Calculated properties

* Sn₂Re₂S₃Te₅ (P3m1): rVV10 computed bandgap energy 0.00 eV
* Ti₂Al₃InN₆ (P1): HSE06 hybrid DFT computed bandgap energy 0.98 eV
* orthorhombic-I hafnia (Pbca): M11 computed bandgap energy 11.86 eV [experimental value: HfO2 (phase not stated): band gap = 5.6 eV]
* Cu₂Ni₃Sn₂ (Cm), +1.5% shear strain between [100] and [010]: HSE06 hybrid DFT computed bandgap energy 0.00 eV
* Mo3Pt5 (P4/mmm): r2SCAN meta-GGA computed bandgap energy 0.00 eV
* Ir₅CuAl₄ (P4/mmm), -1% biaxial strain in the (001) plane: HSE06 hybrid DFT computed bandgap energy 0.00 eV
* Ag₅Cu₂Au (Amm2): DFT (PBEsol) computed bandgap energy 0.00 eV
* C₁₃H₁₂Cl₂N₂OZn (P-1), at 2 GPa: revPBE0 computed bandgap energy 3.73 eV
* ordered Ge₀.₅Si₀.₅O₂ (P-42₁m): PBEsol+D3(BJ) computed bandgap energy 2.96 eV
* antiperovskite Ca3SnO (Pm-3m), +0.75% biaxial strain in the (110) plane: PBE0 computed bandgap energy 1.09 eV
* Zn₂TiO₄ (zinc orthotitanate) (P4₃22): HSE06 hybrid DFT computed bandgap energy 4.21 eV [experimental value: Zn2TiO4 (cubic inverse spinel, Fd-3m): optical gap = 3.44 eV (direct Tauc plot, phase assigned within multiphase powder, diffuse reflectance Tauc plot)]
* Nb₂Ti₃V₄ (P-3m1), +2% biaxial strain in the (0001) plane, other dimensions held: HISS computed bandgap energy 0.00 eV
* C₁₀H₈Br₂Fe (P2₁), at 2 GPa: HSE12s computed bandgap energy 5.46 eV
* Ba₂Bi₂O₅ (P2₁/c), at 1.5 GPa: r2SCAN meta-GGA computed bandgap energy 2.20 eV
* RbBiS₂ (R3m): WC computed bandgap energy 1.24 eV [experimental value: RbBiS2 (R-3m): band gap = 1.36 eV (300 K, thermal gap)]
* MgCdPbHgSe₄ (I-4), at 6 GPa: DFT-LDA computed bandgap energy 0.94 eV
* NaAgRuCl₆ (P312): PBEsol+DMFT computed bandgap energy 0.28 eV
* La₃Ru₂Si₃ (C2/m), on the lattice of La3Ru2Ge3: HSE06 hybrid DFT computed bandgap energy 0.00 eV
* orthorhombic tridymite (silicon dioxide) (C222₁): HSEsol computed bandgap energy 7.35 eV [experimental value: SiO2 (phase not stated): band gap = 8.8 eV (approximate value)]
* Ag2HgGeSe4 (Pmn21): HSE06 hybrid DFT computed bandgap energy 0.59 eV
* Ca₄Cu₄TeSSe₄ (P-1): HSE06 hybrid DFT computed bandgap energy 1.76 eV
* Ag2F3 (R-3c), started as R-3c: HSE06 hybrid DFT (remark: doubtful: the run may have ended in a false, metastable or unconverged electronic or spin state) computed bandgap energy 0.00 eV
* NaLiV₂Se₃S (C2/m), +3% biaxial strain in the (001) plane: SCAN+rVV10 computed bandgap energy 0.38 eV
* B19 WIr, +1.12% shear strain between [001] and [100]: BEEF-vdW computed bandgap energy 0.00 eV